When ZrPdGa (space group P63/mmc) is calculated with r2SCAN, the enthalpy of formation is -0.78 eV per atom. We ran PBEsol on TaFe4Zn (space group #216) and found that its near-Fermi-level density of states (DOS, window half-width ≈ 0.4 eV) is 0.808 states/eV per atom, its spin polarisation in the vicinity of the Fermi level is -9.13 %, its maximum site-projected spin moment is 1.531 μ_B, its magnetocrystalline anisotropy energy (positive for an easy axis) is 0.000 meV/atom, its volumetric magnetocrystalline anisotropy K_mc (positive for easy axis, negative for easy plane) is 0.000 MJ/m³ and its orbital magnetic moment of the most magnetic element is 0.052 μ_B. We ran RPA@r2SCAN on Cd2HfAlPd4 (space group P4/mmm) (1 + 1 superlattice) and found that its enthalpy of formation is -0.61 eV per atom. We ran r2SCAN+SOC on C11b Cr2Al (space group #139) and found that its calculated energy band gap is 0.00 eV. When a sheet of Mn2SSe2 (two layers, parallel, Se over S) is calculated with SOGGA, the net magnetic moment μ is 1.55 μB per atom. We ran PBEsol on Zr2Fe (space group #139) and found that its near-Fermi-level density of states (DOS, window half-width ≈ 0.4 eV) is 1.141 states/eV per atom, its spin polarisation in the vicinity of the Fermi level is -0.44 %, its maximum site-projected spin moment is 0.778 μ_B, its magnetocrystalline anisotropy energy (positive for an easy axis) is 0.087 meV/atom, its volumetric magnetocrystalline anisotropy K_mc (positive for easy axis, negative for easy plane) is 0.795 MJ/m³ and its orbital magnetic moment of the most magnetic element is 0.017 μ_B. We ran PBEsol on CsRbZn2SbP (space group #164) (periodic 2/2 multilayer) and found that its calculated energy band gap is 0.00 eV. When MgCo2In (space group #123) is calculated with WC, the near-Fermi-level density of states (DOS, window half-width ≈ 0.4 eV) is 1.426 states/eV per atom. When Mg4S2SeTe (space group #115) is calculated with r2SCAN, the hole effective mass (harmonic mean over directions) is 0.690 m₀. We ran r2SCAN+rVV10 on HfTiSeTe3 (space group #6) and found that its near-Fermi-level density of states (DOS, window half-width ≈ 0.4 eV) is 0.361 states/eV per atom. We ran PET-OMat-S (machine-learned potential) on Co2AlGaGe2 (space group #26) (periodic 1/1 multilayer) and found that its Θ_D (elastic) is 400.5 K. We ran PBEsol on chalcopyrite CdSiAs2 (space group I-42d) and found that its CBM effective mass is 0.05 m₀. When Ta2Mo2CoIrRh2 (space group Pmmm) (1 + 1 superlattice) is calculated with PBEsol, the near-Fermi-level density of states (DOS, window half-width ≈ 0.4 eV) is 0.825 states/eV per atom, the Voigt–Reuss–Hill shear modulus is 118.7 GPa, the polycrystalline Young's modulus (Hill) is 312.2 GPa, the ν (Hill average) is 0.316, the polycrystalline longitudinal sound velocity is 5.510 km/s and the polycrystalline transverse sound velocity is 2.859 km/s. We ran TM on Hf2Ir3 (space group #139) (remark: doubtful: it includes the strain energy of another functional's geometry) and found that its enthalpy of formation is -0.65 eV per atom. When Sr2RuNbO6 (space group #225) is calculated with PBEsol, the enthalpy of formation is -2.56 eV per atom. We ran MACE-MPA-0 (machine-learned potential) on Nb5RuSiGe (space group #115) (periodic 2/2 multilayer) and found that its enthalpy of formation is -0.36 eV per atom. When Co4Al4GaGe (space group P-3m1) (2 + 2 superlattice) is calculated with r2SCAN, the enthalpy of formation is -0.33 eV per atom. When MgPt2Si2 (space group Cmcm) is calculated with M11-L, the near-Fermi-level density of states (DOS, window half-width ≈ 0.4 eV) is 0.236 states/eV per atom. We ran PBE0 on RbKO2 (space group #39) (periodic 1/1 multilayer) and found that its strong-absorption onset (α = 10 μm⁻¹) is 5.400 eV, its reflectance R at λ = 589 nm is 4.942 %, its RI at 589 nm is 1.572, its Im(ñ) at 589 nm is 0.000, its RI at 193 nm is 1.536 and its Im(ñ) at 193 nm is 0.085. When hcp tantalum (space group #194) is calculated with LDA, the calculated energy band gap is 0.00 eV. Experimentally, Ta (Im-3m) has a band gap of 0 eV (a metal, no gap). We ran MACE-MPA-0 (machine-learned potential) on Hf2TeSe (space group #26) (remark: doubtful: it relaxed to a cell whose proportions differ from the given one's by over 8%) and found that its Θ_D (elastic) is 219.7 K. When a sheet of SrH2S2 (bilayer, parallel stacking, H over S) is calculated with rVV10, the E_vac − E_VBM is 5.33 eV. We ran r2SCAN on Nb2NiRu (space group #47) (periodic 3/3 multilayer) and found that its enthalpy of formation is -0.17 eV per atom. We ran MACE-MPA-0 (machine-learned potential) on Pt3Cu2 (space group #166) and found that its Voigt–Reuss–Hill shear modulus is 65.72 GPa, its polycrystalline Young's modulus (Hill) is 178.4 GPa, its C11 is 337.1 GPa, its C12 is 163.7 GPa, its C13 is 145.6 GPa and its C33 is 303.3 GPa. When AgPtB (space group #164) (periodic 4/4 multilayer) is calculated with PET-OMat-S (machine-learned potential), the enthalpy of formation is 0.28 eV per atom. When Al4N2PAs (space group #38) is calculated with PBEsol, the average volume per atom is 15.2 A^3/atom. We ran PET-MAD-S 1.6 (machine-learned potential) on Mo2Ag2CuAl3 (space group #99) and found that its average volume per atom is 15.2 A^3/atom. When TlCuO2 (space group #194) is calculated with PBEsol, the average volume per atom is 15.3 A^3/atom. We ran LAK on WCo (space group #51) and found that its near-Fermi-level density of states (DOS, window half-width ≈ 0.4 eV) is 0.813 states/eV per atom. When rock-salt MgSe (space group Fm-3m) is calculated with RPA@PBEsol (remark: doubtful: it includes the strain energy of another functional's geometry), the enthalpy of formation is -1.49 eV per atom. In the lab, it shows a formation enthalpy of -1.411 eV/atom (rocksalt, 298 K). When Ba4Pt2CuAu (space group #160) (periodic 1/1 multilayer) is calculated with PBEsol, the enthalpy of formation is -0.49 eV per atom. We ran N12 on MgZnPN3 (space group #8) (periodic 2/2 multilayer) and found that its hole effective mass (harmonic mean over directions) is 2.256 m₀.